crystal & space group & functional & volume [Å³/atom] & experiment \\
\hline
As1 Co1 Li1 O4 & P2$_1$/m & r2SCAN+U & 11 & - \\
Au4 Bi5 Ga1 & C2/m & r2SCAN+rVV10 & 25 & - \\
La1 Pu2 Se6 Tl3 & C2/m & r2SCAN+rVV10 & 30 & - \\
C$_{18}$H$_{20}$MnN$_4$O$_8$ & P$\bar{1}$ & r2SCAN+rVV10 & 9 & - \\
Ba2 Sb1 Sn1 Te5 & Cmc2$_1$ & r2SCAN+rVV10 & 37 & - \\
CuInTiSe3 & P21/m & DFT-r2SCAN & 23 & - \\
ScMnZn11 & C2/m & DFT-r2SCAN & 15 & - \\
La2 Li3 Pu1 Se6 & C2/m & r2SCAN+rVV10 & 25 & - \\
Cs3 F9 Sr1 V2 & P$\bar{3}$m1 & r2SCAN+U & 17 & - \\
Cs1 F4 Rb1 Sr1 & I4mm & DFT-r2SCAN & 23 & - \\
C$_{12}$H$_{16}$NiO$_2$S$_8$ & P$\bar{1}$ & r2SCAN+rVV10 & 12 & volume 12.35 Å³/atom (150 K, diffraction) \\
Cu3 Mg2 P1 & P6$_3$/mmc & DFT-r2SCAN & 14 & - \\
Ba1 Cr1 Rb1 S4 & P2$_1$/m & r2SCAN+rVV10 & 27 & - \\
In4 Ir2 Mg1 & R$\bar{3}$m & DFT-r2SCAN & 23 & - \\
Fe5 O24 P6 Te1 & P1 & r2SCAN+U & 12 & - \\
Cl2 Cs2 F4 Se1 & I4/mmm & r2SCAN+rVV10 & 22 & - \\
CsZnIn2Br5 & I4/mcm & r2SCAN+rVV10 & 32 & - \\
V4ZnGaN2 & P-6m2 & DFT-r2SCAN & 12 & - \\
C$_8$H$_{16}$FeN$_4$Na$_2$O$_4$S$_2$ & P2$_1$/c & r2SCAN+rVV10 & 10 & - \\
S8 Sc6 Y1 & Fm$\bar{3}$m & DFT-r2SCAN & 19 & - \\
Cd1 Na2 Pb1 Te4 & I$\bar{4}$ & r2SCAN+rVV10 & 38 & - \\
Ba2 F2 S3 V1 & Pnma & DFT-r2SCAN & 23 & - \\
K1 Np1 Rh1 Se3 & P2$_1$/m & r2SCAN+rVV10 & 28 & - \\
Br2 Ca1 H2 & P$\bar{1}$ & DFT-r2SCAN & 22 & - \\